Calculated properties

With MACE-MPA-0 (machine-learned potential), we obtain for LiYHf2O6 in P4/mmm a volume of 13.4 Å³/atom.
With DFT-LDA, we obtain for HfSiO4 in No. 216 (ε_biax = -1% in the (111) plane) (remark: doubtful) a hole mass (harmonic mean over directions) of 1.954 m_e.
Measurements on BaMgC2O6 (R32) at ambient pressure find a volume of 12.21 Å³/atom (diffraction). Calculations on norsethite BaMgC2O6 in No. 167 (external pressure of 8 GPa) with PET-OMAD-S (machine-learned potential) yield a volume of 11.0 Å³/atom.
Measurements on RbCl (Fm-3m) find a band gap of 8.29 eV. Calculations on B1 RbCl with DFT-LDA yield a calculated band gap of 4.85 eV.
With GGA-PBEsol, we obtain for a sheet of NbWS4 a mean distance to the nearest neighbour of 2.410 Å, a height between the outermost atoms of 3.125 Å, a lattice constant a of 3.235 Å, a lattice constant b of 5.618 Å and a mean distance from the S site to its 3 nearest neighbours of 2.427 Å.
Calculations on MgO in No. 225 (ε_biax = +3% in the (111) plane) with rigid-ion Morse (force field) yield an energy relative to the unstrained cell of 17.06 meV/atom and a mean in-plane stress, positive in tension of 9.105 GPa.
Experiment gives unstrained TiO2 (rutile, P42/mnm) a highest zone-centre phonon of 826 cm⁻¹ (single crystal, B2g mode). Calculations on TiO2 in No. 154 (ε_biax = -0.8% in the (0001) plane) with PET-OMAD-S (machine-learned potential) (remark: without LO-TO splitting) yield a highest zone-center phonon frequency of 972 cm-1.
With vdW-DF-C09, we obtain for LuYIn4Ga2 in No. 25 (ε_biax = +2% in the (001) plane) a density of states within about 0.2 eV of the Fermi level of 0.410 states/eV per atom, an energy relative to the unstrained cell of 6.684 meV/atom and a mean in-plane stress, positive in tension of 2.242 GPa.
Calculations on cubic BaZrO3 (uniaxial strain ε = +0.75% along [001]) with GGA-PBE (remark: doubtful) yield a hole mass (harmonic mean over directions) of 1.233 m_e.
With DFT-LDA, we obtain for Ba2TiRuO6 in No. 123 (ε_biax = -0.5% in the (001) plane) (remark: doubtful) a largest spin moment on one atom of 0.000 μB.
When HgSe (F-43m) is measured, the static permittivity is 25.6 (reflectivity). Calculations on HgSe in P3221 with GGA-PBE (remark: doubtful) yield a static dielectric constant of 18.6.
Calculations on BaSrTi2O6 in No. 25 with GGA-PBEsol yield a volume of 12.3 Å³/atom.
With PET-OMat-S (machine-learned potential), we obtain for Ag9InSn2 in No. 187 a formation energy of 0.05 eV/atom.
With PBE+D3(BJ), we obtain for Sc2HgS2Te2 in No. 160 (remark: doubtful: the gap is so narrow that the bands may be inverted) a hole mass (harmonic mean over directions) of 0.289 m_e.
With HSE06+D3(BJ)-ATM, we obtain for LaAsO4 in I41/amd (at 8 GPa) a calculated smallest direct gap of 6.398 eV.
With PET-MAD-S 1.6 (machine-learned potential), we obtain for Y4Sc3InN8 in P2/m (+2% uniaxial strain along [001]) a volume of 13.3 Å³/atom.